First-principles data

iron(II) iodide, two-dimensional crystal, +1% uniaxial strain along a shortest lattice vector / PBEsol / mean distance to the nearest neighbour: 2.763 Å / height between the outermost atoms: 3.198 Å / shortest distance from Fe to its first shell of neighbours: 2.763 Å / longest distance from Fe to its first shell of neighbours: 2.774 Å / transverse strain in the plane: -0.229 %
Mg4SnZnO6 (P2/m) / SevenNet-l3i5 (machine-learned potential) / volume: 11.0 Å³/atom
PbAs2Se2Te2 (No. 166) / r2SCAN+rVV10 / bulk modulus: 37 GPa
MnCo4Ni3 (No. 115) / PBEsol / lattice constant a: 3.506 Å / lattice constant c: 6.911 Å / density: 9.121 g/cm³ / mean distance to the nearest neighbour: 2.434 Å
SnGeBi4Se8 (No. 12) / GLLB-SC / electron effective mass: 0.17 m_e
LiSnBi (F-43m) / PET-OMat-S (machine-learned potential) (remark: without LO-TO splitting) / highest zone-center phonon: 145 cm-1
PdNiAs (No. 189), +3.6% uniaxial strain along [11-20] / optB88-vdW / density of states within about 0.2 eV of the Fermi level: 0.677 states/eV per atom / energy relative to the unstrained cell: 4.394 meV/atom / uniaxial stress, positive in tension: 2.691 GPa
Cd3InAlO6 (No. 160), on the lattice of Zn3InAlO6 / PBEsol / mean distance to the nearest neighbour: 1.937 Å / mean distance from the Cd site to its 4 nearest neighbours: 2.034 Å
zinc metastannate (No. 155) / PBEsol / formation energy: -1.59 eV/atom
Cd2HgSTe2 (No. 44), -0.8% uniaxial strain along [001] / PBEsol / volume: 31.0 Å³/atom
Bi2Al2As3Br3, two-dimensional crystal / optB88-vdW (remark: doubtful) / ionization potential: 5.57 eV
ordered In0.5Ga0.5P (No. 160), on the lattice of InGaAs2 / MACE-MPA-0 (machine-learned potential) / shear modulus (Hill average): 29.13 GPa / Young's modulus (Hill average): 70.71 GPa / elastic constant C11: 81.49 GPa / elastic constant C12: 21.75 GPa / elastic constant C13: 17.61 GPa / elastic constant C33: 94.06 GPa
WTiV2O8 (No. 6) / RPBE / magnetic moment: 0.27 μB/atom
Cs4SnS4 (No. 215) / PBEsol / lattice constant a: 6.925 Å / density: 3.893 g/cm³ / mean distance to the nearest neighbour: 2.888 Å
GeSi2 (No. 164), +2.4% uniaxial strain along [1-100], other dimensions held / rSCAN / calculated smallest direct gap: 1.216 eV
WZr3S2Se6 (No. 156), on the lattice of WMo3S2Se6 / rVV10 / density of states within about 0.4 eV of the Fermi level: 0.545 states/eV per atom
Ag2CuIn (No. 123), at 16 GPa / PBEsol / density of states within about 0.2 eV of the Fermi level: 0.266 states/eV per atom
Pd3Au3Sn2 (No. 25), -2.4% biaxial strain in the (001) plane / PBEsol / volume: 16.9 Å³/atom
Cu2InGaO4 (P2/m) / GW (G₀W₀@PBEsol) / calculated band gap: 1.69 eV
body-centered cubic titanium, at 20 GPa / GFN1-xTB (tight binding) / volume: 15.9 Å³/atom [experiment: Ti (Im-3m) at ambient pressure: volume 17.68 Å³/atom (298 K, diffraction)]
LiBiH6 (No. 148) / PBEsol / elastic constant C44: 17.10 GPa / Poisson's ratio (Hill average): 0.238 / longitudinal speed of sound in a polycrystal: 2.772 km/s / transverse speed of sound in a polycrystal: 1.626 km/s / elastic Debye temperature: 250.9 K
Fe3Co2Ni7 (No. 38), +2% uniaxial strain along [001] / PBEsol / density of states within about 0.4 eV of the Fermi level: 0.831 states/eV per atom / spin polarisation near the Fermi level: -50.79 % / largest spin moment on one atom: 2.757 μB / energy relative to the unstrained cell: 3.383 meV/atom / uniaxial stress, positive in tension: 5.192 GPa
In2AlAs3 (No. 119) / PBE (remark: doubtful: the gap is so narrow that the bands may be crossed or inverted) / calculated smallest direct gap: 0.107 eV
YSc2In2N5 (P1) / LDA / calculated band gap: 1.35 eV